Computed values

[DFT (LDA)] C1 N1 Ti2 (R-3m), ε_biax = +0.75% in the (0001) plane: lattice constant a = 3.003 angstrom, lattice parameter c = 14.57 angstrom, D_calc = 5.332 g/cm^3, mean nearest-neighbour distance = 2.115 angstrom, shortest center-to-vertex distance in the N coordination polyhedron = 2.119 angstrom, longest N bond length in the first coordination shell = 2.119 angstrom
[PET-OMat-S (machine-learned potential)] FeTaO4 (F222), +1.6% uniaxial strain along [100], other dimensions held: E_strained − E_unstrained = 3.323 meV per atom, uniaxial stress (tension positive) = 5.192 GPa
[DFT-PBE] Hf2 O8 Ti1 Zr1 (I-42m), -1.6% uniaxial strain parallel to [100]: volume = 11.1 Å^3/atom
[revPBE] molybdenum (Im-3m): volume = 16.0 Å^3/atom [measured: volume = 15.57 Å³/atom (diffraction)]
[DFT-PBEsol] C1 O4 Sn1 (P2) (remark: without LO-TO splitting): highest-frequency Γ mode without LO–TO splitting = 1328 cm-1
[optB88-vdW] Zr5S2Se8 (P-3m1): calculated minimum direct band gap = 0.879 eV
[LAK] Hf2 N5 V3 (R-3m): electronic density of states near the Fermi level (within about 0.2 eV) = 0.632 states/eV per atom
[revPBE] Al1 In1 O3 (R32) (remark: doubtful: it includes the strain energy of another functional's geometry): E_f = -2.02 eV atom⁻¹
[DFT (LDA)] Cd1 O6 Pb1 S2 (Pm), +1% uniaxial strain parallel to [001]: E_strained − E_unstrained = 0.221 meV per atom, uniaxial stress (tension positive) = 0.549 GPa
[DFT-PBEsol] Fe1 Mn1 Ni6 (P4/mmm), P = 10 GPa: magnetic moment per atom = 1.16 μB/atom
[r2SCAN+D3(BJ)] As1 Ga3 P1 Sb1 (Imm2): minimum optical phonon frequency ω_min at the Γ point (imaginary modes negative) = 22.78 cm-1
[MACE-MPA-0+D3(BJ) (machine-learned potential)] InGa3PAs3 (Pm), -2.25% uniaxial strain along [010], other dimensions held: E_strained − E_unstrained = 4.611 meV per atom, uniaxial stress (tension positive) = -2.840 GPa